CaBe2Ge2-type Ni<sub>2</sub>LaAs<sub>2</sub> by DFT (r2SCAN) -> V/N 17.0 A^3/atom
cubic potassium magnesium chloride by r2SCAN+rVV10 -> V/N 24.1 A^3/atom
Ru<sub>3</sub>Co (space group #187) by DFT (r2SCAN) -> V/N 12.9 A^3/atom
Mn<sub>3</sub>Si<sub>2</sub>Se<sub>6</sub> (space group #163) by r2SCAN+rVV10 -> V/N 22.0 A^3/atom
scandium thiophosphate (ScPS<sub>4</sub>) (space group #2) by r2SCAN+rVV10 -> V/N 22.0 A^3/atom
Li24Mn7Cr5O36 (space group P1) by r2SCAN+U -> V/N 8.3 A^3/atom
Tc<sub>2</sub>WSi (space group #225) by DFT (r2SCAN) -> V/N 14.0 A^3/atom
chalcopyrite SnCdSb<sub>2</sub> by DFT (r2SCAN) -> V/N 35.0 A^3/atom
NiTh (space group #63) by DFT (r2SCAN) -> V/N 21.6 A^3/atom [experiment: NiTh (Pnma): volume = 21.61 Å³/atom (diffraction)]
AuTh<sub>3</sub>C (space group #63) by DFT (r2SCAN) -> V/N 24.7 A^3/atom
indium nitride (InN) by DFT (r2SCAN) -> V/N 15.6 A^3/atom [experiment: volume = 15.39 Å³/atom (diffraction)]
V<sub>3</sub>SrO<sub>7</sub> (space group #59) by hybrid DFT (HSE06) -> V/N 13.9 A^3/atom [experiment: volume = 13.48 Å³/atom (315 K, diffraction)]